DFT results

We ran HSE06@PBE on monoclinic InGaAlP3 (#8) (uniaxial [010] strain of -3%) and found that its computed VBM–CBM gap is 2.0 eV.

We ran Tersoff (force field) on hexagonal-diamond Ge (P63/mmc) (+1.2% biaxial strain in the (0001) plane) (remark: without LO-TO splitting) and found that its highest Γ-point phonon frequency is 326 cm^-1. In experiments on unstrained Ge (4-layer polytype, P63/mmc), the highest zone-centre phonon is 299 cm⁻¹ (powder, Raman).

When hexagonal HfNi2Sb (#194) ((11-20) in-plane biaxial strain of -1.5%) is calculated with MACE-MPA-0 (machine-learned potential), the strain energy per atom is 5.232 meV per atom and the average in-plane normal stress (+ tensile, − compressive) is -3.623 GPa.

We ran r²SCAN on tetragonal TiNbO4 (#119) (remark: doubtful: it includes the strain energy of another functional's geometry) and found that its heat of formation is -2.9 eV atom⁻¹.

When HfTiO4 (C2/m) is calculated with PBEsol (remark: doubtful: it includes the strain energy of another functional's geometry), the heat of formation is -3.4 eV atom⁻¹. Experimentally, HfTiO4 (orthorhombic alpha-PbO2 type, disordered, Pbcn) has a formation enthalpy of -2034 kJ/mol (powder, 298 K, oxide-melt solution calorimetry with tabulated oxide enthalpies).

When rhombohedral La2GaInO6 (#148) is calculated with PBE (remark: without LO-TO splitting), the highest Γ-point phonon frequency is 624 cm^-1.

We ran r2SCAN+SOC on monoclinic PdAu4Cu3Sn4 (#12) (-3.6% axial strain along [001] at fixed cross-section) and found that its computed VBM–CBM gap is 0.0 eV.

We ran PBE on orthorhombic NaCoPd2Si2 (#44) and found that its total magnetic moment per atom is 0.0 Bohr magnetons per atom.

We ran PBEsol on monoclinic Zn3In2GeO8 (#8) and found that its first-shell ⟨d⟩ at the Zn site is 2.007 Å.

We ran r2SCAN+rVV10 on monoclinic Pd2TeSe3 (#7) and found that its average DOS within approximately ±0.4 eV of the Fermi level is 0.563 states/eV per atom.

We ran SevenNet-0 (machine-learned potential) on monoclinic Ga3AlSb2As2 (#8) and found that its cell volume per atom is 27 Å^3/atom.

We ran LDA on Sn4Ge3C (P-43m) and found that its cell volume per atom is 24 Å^3/atom.

When L12 NbZn3 is calculated with PBE, the bulk modulus B0 is 123 GPa.

We ran r²SCAN on trigonal PbGe7 (#156) (pressurized to 1 GPa) and found that its computed VBM–CBM gap is 0.0 eV.

When trigonal Hf4S7Se (#156) ((0001) in-plane biaxial strain of -2.25%) is calculated with PBE+D3(BJ) (remark: doubtful), the one-third of the trace of the high-frequency dielectric tensor is 10.56 and the static refractive index n(0) averaged over directions is 3.249.

When half-Heusler HfCoBi is calculated with WC, the computed VBM–CBM gap is 1.0 eV.

We ran PBEsol on Sn2GeSi (P-4m2) (at 4.5 GPa) (remark: without LO-TO splitting) and found that its highest Γ-point phonon frequency is 362 cm^-1.

When Au (Fm-3m) is calculated with PBEsol, the average DOS within approximately ±0.2 eV of the Fermi level is 0.284 states/eV per atom, the Fermi velocity averaged over the Fermi surface is 13.36 10⁵ m/s, the modulus of rigidity (Hill average) is 23.99 GPa, the Hill Young's modulus EH is 68.85 GPa, the elastic constant C11 is 194.3 GPa and the elastic constant C12 is 167.7 GPa. Experiment gives Au (Fm-3m) a shear modulus of 27.8 GPa (298 K), a Young's modulus of 77 GPa (293 K), a C11 of 187 GPa (single crystal, 298 K) and a C12 of 162.98 GPa (single crystal, 296.5 K).

We ran PET-OMat-S (machine-learned potential) on orthorhombic CdMnZnS3 (#44) (remark: not the ground state) and found that its heat of formation is -0.7 eV atom⁻¹.

We ran PET-OMat-S (machine-learned potential) on monoclinic Y3Sc2AlN6 (#10) and found that its lowest ω_opt(Γ) (< 0 if imaginary) is -168.9 cm^-1.

We ran CHGNet 0.3.0 (machine-learned potential) on NbC (P-6m2) and found that its cell volume per atom is 12 Å^3/atom. In the lab, NbC (Fm-3m) shows a volume of 11.16 Å³/atom (diffraction).

When trigonal MgCdTe2 (#156) is calculated with PBEsol (remark: doubtful), the one-third of the trace of the high-frequency dielectric tensor is 6.916 and the static refractive index n(0) averaged over directions is 2.630.

We ran PET-OMat-S (machine-learned potential) on trigonal CuCd2ZnO4 (#156) and found that its cell volume per atom is 14 Å^3/atom.

When trigonal CdMgSSe (#156) is calculated with PBEsol, the heat of formation is -0.9 eV atom⁻¹.

When hexagonal LaAlSe3 (#194) is calculated with PBEsol, the heat of formation is -1.3 eV atom⁻¹.

We ran MS2 on monoclinic CoNi3Ge2Si2 (#6) and found that its computed VBM–CBM gap is 0.0 eV.

When trigonal AlB2Sb2P (#156) is calculated with MACE-MPA-0 (machine-learned potential), the lowest ω_opt(Γ) (< 0 if imaginary) is 11.29 cm^-1.

We ran r²SCAN on monoclinic InGa2P3 (#8) and found that its electron effective mass m* is 0.22 m_e.

We ran r2SCAN+D3(BJ)-ATM on trigonal GeSSe (#156) and found that its elastic constant C33 is 28.08 GPa, its elastic constant C44 is 8.62 GPa and its ν (Hill average) is 0.241.

We ran SCAN on orthorhombic SiGe (#51) (pressurized to 6 GPa) (remark: without LO-TO splitting) and found that its highest Γ-point phonon frequency is 531 cm^-1. As measured, Si0.5Ge0.5 (diamond-type random alloy, Fd-3m) has a highest zone-centre phonon of 490 cm⁻¹ (film, 300 K, Raman scattering).

When ZnSiPSb (I212121) is calculated with PBEsol, the heat of formation is -0.1 eV atom⁻¹.

We ran CHGNet 0.3.0 (machine-learned potential) on ZrSnSi2O8 (Immm) (-4.5% biaxial strain in the (001) plane, other dimensions held) and found that its strain energy per atom is 97.27 meV per atom and its average in-plane normal stress (+ tensile, − compressive) is -36.63 GPa.